DFT results

- La4O4SSe (P2/m), +1.2% biaxial strain parallel to (001): PBEsol a-axis lattice constant 7.068 angstrom, b-axis lattice constant 4.078 angstrom, unit cell dimension c 6.911 angstrom, D_calc 6.091 g/cc, avg. NN distance rNN 2.527 angstrom, shortest Se nearest-neighbour distance 3.064 angstrom
- SiGe (Pmma): GFN1-xTB (tight binding) volume per atom 23.1 A^3/atom
- SnVS3Se (P21/m), uniaxially strained by -1.5% along [001]: PBE+D3(BJ) a-axis lattice constant 6.389 angstrom, b-axis lattice constant 3.481 angstrom, unit cell dimension c 10.90 angstrom, D_calc 4.726 g/cc, avg. NN distance rNN 2.434 angstrom, shortest Sn nearest-neighbour distance 2.542 angstrom
- PbTa2O6 (Pnma), +1.6% uniaxial strain along [001]: PET-OMAD-S (machine-learned potential) elastic strain energy 1.549 meV atom⁻¹, uniaxial stress (+ tensile, − compressive) 2.317 GPa
- Li2TaSbO6 (R3): LDA volume per atom 10.2 A^3/atom
- Sn8CuAu (C222), -1.2% biaxial strain parallel to (100): PBE largest Cu–ligand distance in the first coordination shell 2.828 angstrom, lattice strain perpendicular to the (100) planes 0.915 %
- yttrium orthoaluminate (R-3), external pressure of 4.5 GPa: PET-OMat-S (machine-learned potential) volume per atom 11.2 A^3/atom; vs lab value: YAlO3 (P63/mmc) at ambient pressure: volume = 12.34 Å³/atom (diffraction)
- LaIn3 (Pm-3m): PBEsol Poisson's ratio from the Hill-averaged bulk and shear moduli 0.264, longitudinal wave velocity of the polycrystalline aggregate 3.654 km s⁻¹, aggregate shear-wave velocity VS 2.070 km s⁻¹, Debye characteristic temperature from elastic data 231.3 K; vs lab value: Debye temperature = 170 K (AuCu3 type, calorimetric, specific heat)
- SnGe3 (Cm), [001]–[100] shear strain: +1.5%: PBE theoretical E_gap 0.00 eV
- In3ScN4 (Pm-3m), -4.5% biaxial strain parallel to (001): SCAN elastic strain energy 64.36 meV atom⁻¹, average in-plane stress (tensile positive) -20.27 GPa
- WZrK2O6 (P4/mmm), -0.8% biaxial strain parallel to (100): PBE average DOS within approximately ±0.2 eV of the Fermi level 0.101 states/eV per atom, elastic strain energy 1.993 meV atom⁻¹, average in-plane stress (tensile positive) -3.010 GPa
- Zr3HfC3N (R3m), +0.8% biaxial strain parallel to (0001): r2SCAN theoretical E_gap 0.00 eV
- ZnMnMg2O4 (P4mm): PBE (remark: not the ground state) average DOS within approximately ±0.2 eV of the Fermi level 0.061 states/eV per atom, spin polarization P close to the Fermi level 26.65 %, max. atomic spin moment ms 4.879 μB
- zincblende indium arsenide (F-43m), uniaxially strained by +1% along [001]: PET-OMAD-S (machine-learned potential) elastic strain energy 0.427 meV atom⁻¹, uniaxial stress (+ tensile, − compressive) 0.480 GPa
- C40 vanadium disilicide (P6422): PBE average DOS within approximately ±0.2 eV of the Fermi level 0.587 states/eV per atom, shear modulus (VRH average) 148.4 GPa, modulus of elasticity (Hill average) 347.0 GPa, relative energy vs. the P6222 polymorph 0.00 meV atom⁻¹, Poisson's ratio from the Hill-averaged bulk and shear moduli 0.169, longitudinal wave velocity of the polycrystalline aggregate 8.960 km s⁻¹; vs lab value: shear modulus = 142 GPa, Young's modulus = 342.6 GPa (single crystal, Hill average of measured single-crystal elastic constants), Poisson's ratio = 0.167, longitudinal speed of sound = 8.757 km/s (ultrasonic)
- Ru2BiTiO6 (R3), +2% biaxial strain parallel to (11-20): PBEsol average DOS within approximately ±0.2 eV of the Fermi level 0.505 states/eV per atom, spin polarization P close to the Fermi level -51.05 %, max. atomic spin moment ms 0.447 μB, elastic strain energy 3.052 meV atom⁻¹, average in-plane stress (tensile positive) 2.892 GPa
- VTiWNbO8 (Cm): LDA net magnetization 0.12 Bohr magnetons per atom
- Co2Ni2PtSi3 (Pm): PBE volume per atom 12.4 A^3/atom
- Co3Ag3Sn2 (R3m), no spin: PBE average DOS within approximately ±0.2 eV of the Fermi level 1.244 states/eV per atom, energy relative to the ferromagnetically initialized state 131.3 meV per Co atom
- SiCO4 (P21): r2SCAN CBM effective mass 0.55 m0
- Cd5SeTe4 (R3m), +1.6% biaxial strain parallel to (0001): bond-order (force field) volume per atom 33.3 A^3/atom
- HfZr3C4 (Pm-3m), +2% uniaxial strain along [111]: LAK average DOS within approximately ±0.2 eV of the Fermi level 0.098 states/eV per atom
- cubic rhenium trioxide: TPSS ⟨vF⟩ 8.492 10⁵ m/s
- AlCoZr (Amm2): PBE volume per atom 15.5 A^3/atom
- NbHfPb2O6 (P4mm): SevenNet-l3i5 (machine-learned potential) formation energy from the elements -2.22 eV/atom
- CdZnO2 (P4/mmm): PBEsol (remark: doubtful) average DOS within approximately ±0.2 eV of the Fermi level 0.044 states/eV per atom
- Hf3S5Se, two-dimensional (2D) nanosheet, isotropic in-plane strain of +0.75%: PET-OMAD-S+D3(BJ) (machine-learned potential) lowest zone-centre optic mode frequency (negative when imaginary) 48.16 1/cm
- VInSrO4 (I4mm), external pressure of 5 GPa: PBEsol average DOS within approximately ±0.2 eV of the Fermi level 0.444 states/eV per atom
- CuCo (P63/mmc): MEAM (force field) shear modulus (VRH average) 67.87 GPa, modulus of elasticity (Hill average) 182.6 GPa, stiffness matrix element C11 301.9 GPa, stiffness matrix element C12 148.5 GPa, stiffness matrix element C13 145.9 GPa, stiffness matrix element C33 288.2 GPa
- RuPbO3 (Pm-3m): PBEsol net magnetization 0.24 Bohr magnetons per atom
- LuLaF6 (P2/m), uniaxial ε_[010] = +2.4%, ε⊥ = 0: PBE (remark: doubtful) elastic strain energy 2.676 meV atom⁻¹
- SnPbSTe (R3m), external pressure of 2 GPa: PBE (remark: without LO-TO splitting) highest Γ-point phonon frequency 164 1/cm